SnGaCa2 (space group Amm2); PBEsol; lattice constant a: 4.316 Å; lattice constant b: 4.538 Å; lattice constant c: 11.28 Å; density: 4.038 g/cm³; mean distance to the nearest neighbour: 2.971 Å; shortest distance between two atoms: 2.753 Å
FeAl3Co4 (space group Im-3m), neutral Al(Co), calculated in a cell of 32 atoms; PBE; net spin moment of the cell: 20 μB; largest spin moment on one atom: 2.638 μB
PbCdTe2 (space group R-3m), neutral Pb-on-Te antisite, 28-atom cell, from the pure elements; r2SCAN; formation energy: 1.87 eV
C14 Al2Hf, Sc(Hf), 1/12 substitution; PBE (remark: doubtful: it includes the strain energy of another functional's geometry); substitution energy: 0.06 eV
ZrO2 (space group P42/nmc), (100) surface, 14.3 Å film; r2SCAN (remark: doubtful: the cells may differ in a second way, such as a distortion that only some of them made, so their differences needn't come from the stated change); ionization energy: 6.05 eV
MoNbN2 (space group P-6m2), (11-20) slab, 7.2 Å thin film; PET-OMAD-S (machine-learned potential); surface energy: 2.41 J/m²
GeSi11 (space group P-4m2); PBE; formation energy: 0.01 eV per atom
Ni3CoSi8 (space group Cmmm), neutral Va(Ni) (site 1 of 2), 24-atom cell, chemical potentials of the pure elements; PBEsol (remark: doubtful: it includes the strain energy of another functional's geometry); formation energy: 2.85 eV
vanadium aluminum carbide MAX phase (space group P63/mmc); PW91; density of states within about 0.4 eV of the Fermi level: 0.553 states/eV per atom
SrCaPt3O8 (space group R3m); vdW-DF-cx (remark: doubtful: it includes the strain energy of another functional's geometry); energy of mixing from Ca2Pt3O8 and Sr2Pt3O8 in the R-3m structure: 4.847 meV/atom
HgTeWO6 (space group P-421m), vanadium substituting for tellurium, 1/4 substitution; PBE; mean distance from the doped site to its 4 nearest neighbours: 1.835 Å; change in volume per atom: 4.293 %
Bi2SnInAu2 (space group R3m), (11-20) slab, 9.4 Å thin film; r2SCAN; density of states within about 0.2 eV of the Fermi level: 0.491 states/eV per atom
SnMg2P2 (space group P-4m2); PBE; lattice constant a: 3.770 Å; lattice constant c: 7.537 Å; density: 3.554 g/cm³; mean distance to the nearest neighbour: 2.698 Å; mean distance from Sn to its 4 nearest neighbours: 2.860 Å
LiC (space group Immm), (010) surface, 7.2 Å film; PBEsol+D3; ionization energy: 6.07 eV
PbAu2 (space group I41/amd); PBEsol; shear modulus (Hill average): 23.84 GPa; Young's modulus (Hill average): 66.54 GPa; elastic constant C11: 138.2 GPa; elastic constant C12: 84.81 GPa; elastic constant C13: 95.48 GPa; elastic constant C33: 129.7 GPa
SnZnAsSb (space group R3m), (11-20) slab, 6.4 Å thin film; r2SCAN+SOC; calculated band gap: 0.00 eV
germanium antimonide (space group P63/mmc); PET-OMAD-S (machine-learned potential); volume: 23.8 Å³ per atom
SnZnCTe (space group R3m), (11-20) slab, 7.6 Å thin film; PET-MAD-S 1.6 (machine-learned potential); surface energy: 0.62 J/m²
Ga5BAs6 (space group Pmm2); PBEsol; lattice constant a: 3.904 Å; lattice constant b: 11.79 Å; lattice constant c: 5.544 Å
Cd2MgS3 (space group Pmn21), (100) slab, 4.1 Å thin film; r2SCAN; calculated band gap: 2.97 eV
In3Al2GaN6 (space group Cm), (010) surface, 10.0 Å film; PBE+D3; calculated band gap: 0.81 eV
NiGe, (001) film, about 12 Å thick, with Si for the outermost Ge; PBEsol; density of states within about 0.2 eV of the Fermi level: 0.427 states/eV per atom
Te2GeO6 (space group P21/c), P(O) (site 2 of 3), 1/24 substitution; MACE-MPA-0+D3(BJ) (machine-learned potential); substitution energy: 4.85 eV
orthorhombic tridymite (silica) (space group C2221); PBE; volume: 15.7 Å³ per atom; vs experimental value: volume = 15.08 Å³/atom (diffraction)
paratellurite (tellurium dioxide), (001) slab, 5.6 Å thin film; PBE+D3(BJ); calculated band gap: 0.83 eV; vs experimental value: TeO2 (P41212): optical gap = 3.69 eV (from a Tauc plot for an indirect gap, at room temperature, by diffuse reflectance, on a powder)
ReMoS2Te2 (space group Imm2), (110) slab, 15.3 Å thin film; rev-vdW-DF2; work function: 4.75 eV
hafnon (hafnium silicate), (110) slab, 11.7 Å thin film; PBE0@PBE; electron affinity: 2.53 eV
TiSi (space group Cmmm), Sc substituting for Ti, 1 in 16; PBE (remark: doubtful: it includes the strain energy of another functional's geometry); substitution energy: 0.25 eV
BiSbSe3 (space group R3m), sheet, 1 layer; revPBE+D3(BJ) (remark: doubtful); ionization energy: 5.52 eV
PbMgCSe (space group R3m); PBEsol; formation energy: 0.60 eV per atom
MoWS4 (space group Pm), two-dimensional (2D) nanosheet, thickness 1 layer; HSE06@PBE; calculated smallest direct gap: 2.368 eV; vs experimental value: bulk Mo0.5W0.5S2 (alloy, P63/mmc): smallest direct gap = 1.86 eV (300 K, A exciton transition energy, exciton binding not added)
beta-Ge3N4 (space group P63/m), neutral Cu interstitial, 28-atom cell, N-rich; rSCAN (remark: doubtful: it includes the strain energy of another functional's geometry); formation energy: 3.39 eV